C22H22Cl2S2 (P-1): calculated and measured properties

### Volume
| source | value | notes |
|---|---|---|
| r2SCAN+rVV10 | 9.51 Å³/atom | calculated |
| expt. | 10.00 Å³/atom | 100 K, diffraction |